Simulation summary

When Sr7LaTi8O24 in Pm-3m (without spin polarization) is calculated with r²SCAN, the formation energy from the elements is -3.5 eV per atom.
We ran r²SCAN on Ti6C5F in C2/m and found that its formation energy from the elements is -1.3 eV per atom.
When lead metastannate (PbSnO3) in I4/m is calculated with r²SCAN, the formation energy from the elements is -1.5 eV per atom.
We ran r²SCAN on La2Zr2O7 in Fd-3m and found that its formation energy from the elements is -3.8 eV per atom. Experiment gives it a formation enthalpy of -4102 kJ/mol (powder, 298 K, high-temperature oxide melt drop solution calorimetry).